Calculated properties

With HSE03, we obtain for HfCo2Sc (Fm-3m) (remark: without LO-TO splitting) a highest-frequency Γ mode without LO–TO splitting of 255 1/cm.
With PET-OMAD-S (machine-learned potential), we obtain for ZnCd4Se5 (I-4m2) (remark: without LO-TO splitting) a highest-frequency Γ mode without LO–TO splitting of 209 1/cm.
With r2SCAN, we obtain for Mg2YAs2 (P-3m1) (remark: without LO-TO splitting) a highest-frequency Γ mode without LO–TO splitting of 289 1/cm.
Calculations on Ag3WO3F3 (R3) with r2SCAN (remark: without LO-TO splitting) yield a highest-frequency Γ mode without LO–TO splitting of 885 1/cm.
Calculations on ZrSnBr8 (P2) with rVV10 (remark: without LO-TO splitting) yield a highest-frequency Γ mode without LO–TO splitting of 268 1/cm.
With PBEsol, we obtain for Ga4InP2As3 (R3m) (under biaxial strain of +2.4% in the (0001) plane) (remark: without LO-TO splitting) a highest-frequency Γ mode without LO–TO splitting of 358 1/cm.
Calculations on cubic pyrochlore Ta2Ca2O7 with GAM (remark: without LO-TO splitting) yield a highest-frequency Γ mode without LO–TO splitting of 854 1/cm.
Experiment gives unstrained FeGe (cubic B20, P213) a highest zone-centre phonon of 290 cm⁻¹ (single crystal, far-infrared reflectivity). Calculations on kagome FeGe ((10-10) biaxial strain, ε∥ = +3%, ε⊥ = 0) with r2SCAN (remark: without LO-TO splitting) yield a highest-frequency Γ mode without LO–TO splitting of 283 1/cm.
Calculations on Ni3SnN (Pm-3m) (-3% biaxial strain in the (111) plane) with HISS (remark: doubtful: the k-mesh, or the interpolation on it, may be too coarse; without LO-TO splitting) yield a highest-frequency Γ mode without LO–TO splitting of 582 1/cm.
Calculations on Be2Cd2MgTe5 (I-4m2) (under +2.25% shear between [001] and [110]) with r2SCAN (remark: without LO-TO splitting) yield a highest-frequency Γ mode without LO–TO splitting of 458 1/cm.
With r2SCAN, we obtain for Li2GeSSe2 (Cmc21) (remark: without LO-TO splitting) a highest-frequency Γ mode without LO–TO splitting of 353 1/cm.
Experimentally, unstrained TaLaO4 (P21/c) has a highest zone-centre phonon of 832 cm⁻¹ (polycrystal, 97.5% dense, infrared reflectivity fit). Calculations on TaLaO4 (I41/a) (under biaxial strain of +2.4% in the (001) plane) with r2SCAN (remark: without LO-TO splitting) yield a highest-frequency Γ mode without LO–TO splitting of 814 1/cm.
As measured, unstrained CuO (monoclinic tenorite, C2/c) has a highest zone-centre phonon of 633.5 cm⁻¹ (powder, in situ Raman). With PBEsol, we obtain for CuO (F-43m) (+2.4% uniaxial strain along [110], other dimensions held) (remark: without LO-TO splitting) a highest-frequency Γ mode without LO–TO splitting of 309 1/cm.
Calculations on GaRu2Y2 (Immm) with HISS (remark: without LO-TO splitting) yield a highest-frequency Γ mode without LO–TO splitting of 220 1/cm.
Calculations on SnSi3 (Cmcm) with PBEsol (remark: without LO-TO splitting) yield a highest-frequency Γ mode without LO–TO splitting of 470 1/cm.
With LDA, we obtain for Ba2BN2I (R-3m) (remark: without LO-TO splitting) a highest-frequency Γ mode without LO–TO splitting of 1749 1/cm.
With LDA, we obtain for Sn2InMgBa (I-4m2) (remark: without LO-TO splitting) a highest-frequency Γ mode without LO–TO splitting of 210 1/cm.
Calculations on AlMn4Nb (F-43m) with MACE-MPA-0 (machine-learned potential) (remark: without LO-TO splitting) yield a highest-frequency Γ mode without LO–TO splitting of 262 1/cm.
Calculations on TiSe2 (P42/mnm) with HSE06 (remark: without LO-TO splitting) yield a highest-frequency Γ mode without LO–TO splitting of 331 1/cm.
Calculations on Mg2CdZn2Se5 (I-4m2) with PBEsol (remark: without LO-TO splitting) yield a highest-frequency Γ mode without LO–TO splitting of 330 1/cm.
Calculations on Cu4Ca4SbAs3 (I4mm) (at p = 5 GPa) with PET-OMat-S (machine-learned potential) (remark: without LO-TO splitting) yield a highest-frequency Γ mode without LO–TO splitting of 245 1/cm.
Calculations on ScLa3O (Pm-3m) with PET-OMAD-S (machine-learned potential) (remark: without LO-TO splitting) yield a highest-frequency Γ mode without LO–TO splitting of 260 1/cm.
With MACE-MPA-0 (machine-learned potential), we obtain for Pd2CaPAs (I4mm) (remark: without LO-TO splitting) a highest-frequency Γ mode without LO–TO splitting of 268 1/cm.
With PBEsol, we obtain for AgLi4Cl5 (R3m) (in the Li4AgBr5 lattice) (remark: without LO-TO splitting) a highest-frequency Γ mode without LO–TO splitting of 341 1/cm.
When TeO2 (P41212) is measured, the highest zone-centre phonon is 786 cm⁻¹ (at 85 K, by Raman scattering, on a single crystal). Calculations on gamma-TeO2 (uniaxially strained by -3.6% along [100], zero transverse strain) with PBEsol (remark: without LO-TO splitting) yield a highest-frequency Γ mode without LO–TO splitting of 779 1/cm.
Calculations on GaZnAu (P-62m) with PET-OMat-S (machine-learned potential) (remark: without LO-TO splitting) yield a highest-frequency Γ mode without LO–TO splitting of 176 1/cm.
With LDA, we obtain for TlAuYLi (F-43m) (remark: without LO-TO splitting) a highest-frequency Γ mode without LO–TO splitting of 309 1/cm.
Calculations on Zn2Si2PAs3 (C2) (under biaxial strain of +1% in the (001) plane) with PBEsol (remark: without LO-TO splitting) yield a highest-frequency Γ mode without LO–TO splitting of 441 1/cm.
As measured, GeO2 (rutile-type, P42/mnm) has a highest zone-centre phonon of 873 cm⁻¹ (300 K, micro-Raman spectroscopy). With r2SCAN, we obtain for GeO2 (C2/m) (remark: without LO-TO splitting) a highest-frequency Γ mode without LO–TO splitting of 850 1/cm.
With PBEsol, we obtain for CdK2GeTe4 (I-4) (remark: without LO-TO splitting) a highest-frequency Γ mode without LO–TO splitting of 224 1/cm.
With r2SCAN, we obtain for Sn3Si7 (I-4m2) (at p = 1 GPa) (remark: without LO-TO splitting) a highest-frequency Γ mode without LO–TO splitting of 473 1/cm.
With PBEsol, we obtain for Pd4Se (P-421c) (-3% biaxial strain in the (001) plane) (remark: without LO-TO splitting) a highest-frequency Γ mode without LO–TO splitting of 243 1/cm.